compound  space group  system  experiment  theory  remark  highest phonon wavenumber at q = 0 (without LO–TO splitting) [cm⁻¹]
hexagonal AlRbPH  P6_3mc, No. 186  -  -  PBEsol  without LO-TO splitting  1658
Hf2WAu  P4/mmm  -  -  HSE06  without LO-TO splitting  169
cubic AgTeF6  Fm-3m, No. 225  -  -  PBEsol  without LO-TO splitting  457
tetragonal InRuSc2  P4/mmm, No. 123  pressure: 3 GPa  -  HSE06  without LO-TO splitting  320
defect chalcopyrite Ga2MnSe4  -  (001)-plane biaxial strain: -3.6%, cell clamped out of plane  unstrained Ga2MnSe4 (I-4): highest zone-centre phonon 255.3 cm⁻¹ (single crystal, 295 K, polarised Raman)  PET-OMat-S (machine-learned potential)  without LO-TO splitting  252
trigonal ScY3C2S2  P3m1, No. 156  -  -  PET-OMat-S (machine-learned potential)  without LO-TO splitting  546
Z-phase CrTaN  -  -  -  optB88-vdW  without LO-TO splitting  577
cubic SnLiCo2  Fm-3m, No. 225  same cell size and shape as Co2FeSn  -  HSE12s  doubtful; without LO-TO splitting  395